Simulation summary

Compound; Space group; System; Functional; Remark; Result; experiment
HP3-silicon disulfide; -; (001) plane strained biaxially by +1.5%; GW (G0W0 from PBE); -; calculated band gap 4.19 eV; -
α-germanium; -; under an applied pressure of 8 GPa; Tersoff (force field); -; volume 20.7 Å³ per atom; Ge (Fd-3m) at ambient pressure: volume 22.64 Å³/atom (298 K, diffraction)
GaB3N3P; Pmm2; at 2 GPa; GFN1-xTB (tight binding); -; volume 10.9 Å³ per atom; -
Cs₄SeS₄; No. 215; -; AM05; doubtful; hole mass (harmonic mean over directions) 6.855 m_e; -
Al₃Se₂S; -; 2D slab; DFT (PBEsol); doubtful; hole mass (harmonic mean over directions) 2.710 m_e; -
SnSi₇; No. 25; under an applied pressure of 2 GPa; DFT (PBEsol); -; volume 21.1 Å³ per atom; -
MgZnGe₂O₆; No. 146; keeping the MgZnSn₂O₆ lattice; DFT (PBEsol); -; "elastic constant C33 8.78 GPa; elastic constant C44 27.14 GPa; Poisson's ratio (Hill average) 0.074; longitudinal speed of sound in a polycrystal 3.762 km/s; transverse speed of sound in a polycrystal 2.552 km/s; elastic Debye temperature 368.4 K"; -
HfTi₃N₄; No. 12; -; DFT (PBEsol); -; volume 9.9 Å³ per atom; -
Rh₃Si₂; No. 164; (0001) plane strained biaxially by -2%; DFT (r2SCAN); -; strain normal to the (0001) plane 2.913 %; -
Ta2Rh; I4/mcm; on the lattice of Zr2Rh; AM05; -; density of states within about 0.2 eV of the Fermi level 1.032 states/eV per atom; -
CsRbO; No. 216; -; DFT (PBE); without LO-TO splitting; highest zone-center phonon 142 cm⁻¹; -
Ga₂Se₂Te; -; 2D slab, keeping the Sb₂Se₂Te lattice; LDA (VWN); -; density of states within about 0.2 eV of the Fermi level 0.809 states/eV per atom; -
protactinium oxytribromide; No. 12; +2.4% [100]/[010] shear strain; rVV10; -; lowest optical phonon at the zone centre (negative if imaginary) 27.79 cm⁻¹; -
LiMnSnO4; Pmc21; no spin; DFT (PBEsol); -; "lattice constant a 3.051 Å; lattice constant b 5.090 Å; lattice constant c 9.489 Å; density 5.513 g/cm³; mean distance to the nearest neighbour 1.922 Å"; -
Pb₂Si₆C₇Ge; No. 156; (0001) plane strained biaxially by -1.2%; GFN1-xTB (tight binding); -; volume 14.1 Å³ per atom; -
HfTi₃O₈; No. 8; -; PET-OMat-S (machine-learned potential); -; volume 12.9 Å³ per atom; -